DFT results

## Ag2H2OSe (Pm)
DFT (PBE) results
remark: doubtful: it includes the strain energy of another functional's geometry
ΔH_f: -0.20 eV atom⁻¹

## VFeBC (Pnma)
DFT (PBE) results
largest local spin magnetic moment μ_spin: 0.000 Bohr magnetons

## O6Pb2SnTi (#123), P4/mmm site ordering, fraction of unlike pairs = 33%
PET-MAD-S 1.6 (machine-learned potential) results
relative energy vs. Fm-3m ordering: 9.679 meV/atom

## ClCsIK (#123), under 2 GPa pressure
DFT (PBEsol) results
CBM effective mass: 0.39 m_e

## CaCdMg2Se4 (#8), (001) in-plane biaxial strain of +3%
PBE+D3 results
calculated minimum direct energy gap: 1.726 eV

## PbNbO3 (Pm-3m), on the lattice of PbTiO3
AM05 results
calculated bandgap: 0.00 eV

## monteponite (CdO), under 4 GPa pressure
PBE+SOC results
electronic density of states near the Fermi level (within about 0.2 eV): 0.036 states/eV per atom

## NbO4V (#65)
DFT (PBE) results
electronic density of states near the Fermi level (within about 0.2 eV): 0.531 states/eV per atom
degree of spin polarisation around E_F: 83.32 %
largest local spin magnetic moment μ_spin: 1.280 Bohr magnetons

## W2CoCu (P4/mmm)
DFT (r2SCAN) results
volume: 13.4 A^3/atom

## defect chalcopyrite HgGa2S4 (I-4)
HSE06@PBE results
calculated bandgap: 2.68 eV
observed: band gap 2.84 eV (single crystal, photoelectric measurements)

## SiGe (Cm), +1% biaxial strain in the (001) plane
Tersoff (force field) results
volume: 21.6 A^3/atom

## Br3ClNa4 (#221)
DFT (PBE) results
CBM effective mass: 0.34 m_e

## Hf3O8Si (#10), under 8 GPa pressure
DFT (PBEsol) results
a-axis length: 4.586 Å
lattice constant b: 3.091 Å
unit-cell parameter c: 9.271 Å
crystallographic density D_x: 8.740 g/cc
mean NN distance: 1.932 Å
minimum first-shell distance around O: 1.704 Å

## AlCuNiRu (#99)
SevenNet-0 (machine-learned potential) results
remark: doubtful: it relaxed to a cell whose proportions differ from the given one's by over 8%
elastic tensor component C44: 82.26 GPa
Poisson's ratio from the Hill-averaged bulk and shear moduli: 0.393

## AgGd2Ge2 (#127)
PET-OMat-S (machine-learned potential) results
volume: 22.5 A^3/atom

## AlAs2CaLi (#47)
PET-OMat-S (machine-learned potential) results
remark: without LO-TO splitting
highest phonon wavenumber at q = 0 (without LO–TO splitting): 377 1/cm

## BaCaO6Ti2 (#123)
DFT (PBEsol) results
ΔH_f: -3.24 eV atom⁻¹

## Hg4SeTe3 (#160)
DFT (PBE) results
remark: doubtful
elastic tensor component C44: 11.03 GPa
Poisson's ratio from the Hill-averaged bulk and shear moduli: 0.350
isotropic aggregate V_P: 2.630 km/s
polycrystalline transverse sound velocity: 1.262 km/s
elastic Debye temperature θ_D: 128.8 K

## Ti2TaVGe2Si6 (C2), -1% uniaxial strain along [010]
PET-OMat-S (machine-learned potential) results
volume: 14.3 A^3/atom

## N4Si3 (#176), at 20 GPa, initial structure P63
DFT (PBE) results
calculated minimum direct energy gap: 4.738 eV
observed: N4Si3 (γ, spinel, Fd-3m) at ambient pressure: band gap 5.05 eV

## tetragonal Mo2N
DFT (PBEsol) results
electronic density of states near the Fermi level (within about 0.2 eV): 0.689 states/eV per atom

## BGaSb2 (#160)
PET-OMAD-S (machine-learned potential) results
volume: 22.8 A^3/atom

## hexagonal BN, (0001) in-plane biaxial strain of -1%
GLLB-SC results
calculated minimum direct energy gap: 6.473 eV
observed: BN (hexagonal layered, P63/mmc): smallest direct gap 6.36 eV (film, 300 K, photocurrent excitation spectroscopy)

## 2H-AsGa, -0.75% strain applied along the [11-20] axis
DFT (r2SCAN) results
orientationally averaged effective hole mass (harmonic average): 0.147 m_e
elastic strain energy: 0.513 meV/atom
tension-positive uniaxial stress: -0.948 GPa
observed: unstrained AsGa (phase not stated): hole mass 0.082 m_e (smallest effective mass)